When tetragonal CsAgCl2 is calculated with PBE+D3(BJ), the atomic volume is 32 Å³ per atom. Experimentally, CsAgCl2 (Cmcm) has a volume of 29.84 Å³/atom (diffraction).
When substitutional Al on the Pt site (next to 6 Se) in trigonal PtSSe (space group P3m1) (1 out of 8) is calculated with hybrid DFT (HSE06), the calculated widest band gap in the vicinity of the Fermi level is 0.328 eV and the calculated energy gap between occupied and unoccupied states is 0.000 eV.
We ran DFT (r2SCAN) on orthorhombic Ti4SnGeO12 (space group C222) and found that its calculated bandgap energy is 4.1 eV.
We ran MACE-MPA-0+D3(BJ) (machine-learned potential) on a nanosheet of monoclinic MoSTe (space group Cm) (1 monolayer) and found that its cleaving energy is 0.5 J/m^2.
We ran HSE06@PBE on trigonal CdAs2O6 (space group P-31m) and found that its calculated direct band gap is 4.280 eV.
When the chalcopyrite CdSnP2(1 1 0) surface (8.3 Å thick film) is calculated with optB88-vdW, the surface energy σ is 0.7 J/m^2.
When the monoclinic FeTi2S4(0 0 1) surface (space group C2/m) (10.1 Å thick film) is calculated with DFT (PBEsol), the work function φ is 5.0 eV.
When a neutral Si-on-Ge antisite defect (site 1 of 2) in monoclinic Ge3SiO8 (space group P2/m) (supercell of 48 atoms) is calculated with PBE0@PBE, the calculated widest band gap in the vicinity of the Fermi level is 4.405 eV and the calculated energy gap between occupied and unoccupied states is 4.405 eV.
When the rhombohedral TaNbC2(11-20) surface (space group R-3m) (6.3 Å thick film) is calculated with PET-OMAD-S (machine-learned potential), the surface energy σ is 3.4 J/m^2.
We ran hybrid DFT (HSE06) on substitutional Hg on the Al site in tetragonal InGaAl2N4 (space group P-42m) (1 out of 8) and found that its calculated widest band gap in the vicinity of the Fermi level is 1.552 eV, its total magnetic moment per cell is 0.998 Bohr magnetons and its highest spin moment of any atom is 0.142 Bohr magnetons.
We ran PET-OMat-S (machine-learned potential) on substitutional Mn on the Ni site in cubic NiTi2 (space group Fm-3m) (1 out of 8) and found that its substitutional energy is 0.0 eV.
We ran DFT (PBE) on zinc blende BAs and found that its atomic volume is 14 Å³ per atom. As measured, it has a volume of 13.63 Å³/atom (diffraction).
We ran DFT (PBEsol) on trigonal Cs2TiF6 (space group P-3m1) and found that its static dielectric constant κ is 9.
When substitutional P on the Se site (next to 2 Mo and 1 W) in orthorhombic WMoSe4 (space group Pmma) (1 out of 16) is calculated with MACE-MPA-0+D3(BJ) (machine-learned potential), the substitutional energy is 1.1 eV.
We ran DFT (PBEsol) on the monoclinic NiCu5(0 1 0) surface (space group C2/m) (5.4 Å thick film) (remark: doubtful: it includes the strain energy of another functional's geometry) and found that its surface energy σ is 2.0 J/m^2.
We ran rSCAN on monoclinic In2Al8P5Sb2As3 (space group Cm) (remark: doubtful: it includes the strain energy of another functional's geometry) and found that its excess enthalpy over a mechanical mixture of Cm In2Al8P5Sb5 and Cm In2Al8P5As5 is 9.744 meV atom⁻¹.
When the (100) surface of Sc3Al2N5 (space group C2/m) (8.8 Å film) is calculated with DFT (PBE), the ionization potential (IP) is 3.7 eV.
When the trigonal Al2NP(11-20) surface (space group P3m1) (5.2 Å thick film) is calculated with DFT (PBEsol), the electron affinity (EA) is 4.0 eV.
We ran DFT (r2SCAN) on the ThCr2Si2-type BaRu2As2(1 0 1) surface (11.9 Å thick film) (remark: doubtful: it includes the strain energy of another functional's geometry) and found that its surface energy σ is 1.3 J/m^2.
When Ga5N2P2As (space group Cm) is calculated with DFT-LDA, the density of states within about 0.4 eV of the Fermi energy is 0.069 states/eV per atom.
When tetragonal GeSiO4 (space group I-4) is calculated with DFT (r2SCAN), the a is 4.968 Å and the c is 7.455 Å.
When the trigonal Cd3S2Se(11-20) surface (space group P3m1) (8.5 Å thick film) is calculated with DFT (PBE), the ionization potential (IP) is 5.9 eV.
We ran DFT (r2SCAN) on a nanosheet of TaVMoO8 and found that its hole eff. mass (directional harmonic avg.) is 4.626 m_0 and its E_mix (reference: V2MoO8 and Ta2MoO8 sheets of the same type) is 6.514 meV atom⁻¹.
When a neutral Zn monovacancy (site 3 of 3) in trigonal Cd3Zn3S5Se (space group P3m1) (supercell of 36 atoms) is calculated with DFT (PBEsol) (remark: doubtful: the moment doesn't fit the electron count, so bands are partly filled on this k-mesh), the total magnetic moment per cell is 1.542 Bohr magnetons and the highest spin moment of any atom is 0.162 Bohr magnetons.
When trigonal BaZnO2 (space group P3121) is calculated with DFT (PBE), the heat of formation is -2.0 eV per atom.
We ran DFT (PBEsol) on Ni substituting for Pd in CsCl-type LiPd (space group Pm-3m) (1 in 16) and found that its a is 2.931 Å, its mean dopant–neighbour distance over the 8 closest atoms is 2.531 Å and its relative change in volume per atom is -0.866 %.
We ran HSE06@PBE on the wurtzite CdTe(10-10) surface (space group P63mc) (4.0 Å thick film) and found that its electron affinity (EA) is 3.5 eV. In experiments on CdTe (zinc blende, F-43m), the electron affinity is 4.3 eV.
When a neutral N vacancy (next to 3 Ge) in Ge3Si3N8 (space group R3) (28-atom cell) is calculated with WC, the total magnetic moment per cell is 0.916 Bohr magnetons and the highest spin moment of any atom is 0.154 Bohr magnetons.
We ran PET-MAD-S 1.6 (machine-learned potential) on monoclinic Ti2SiGe (space group C2/m) and found that its atomic volume is 15 Å³ per atom.
When triclinic Ga4AlAs4Sb (space group P1) is calculated with HSE06@PBE, the calculated widest band gap in the vicinity of the Fermi level is 1.141 eV and the calculated energy gap between occupied and unoccupied states is 1.141 eV.
We ran DFT (PBE) on the rock salt ZrN(1 1 0) surface (space group Fm-3m) (9.8 Å thick film) and found that its surface energy σ is 2.5 J/m^2.
We ran DFT (r2SCAN) on the orthorhombic In2Al3P5(1 0 0) surface (space group Imm2) (8.0 Å thick film) and found that its electron affinity (EA) is 4.0 eV.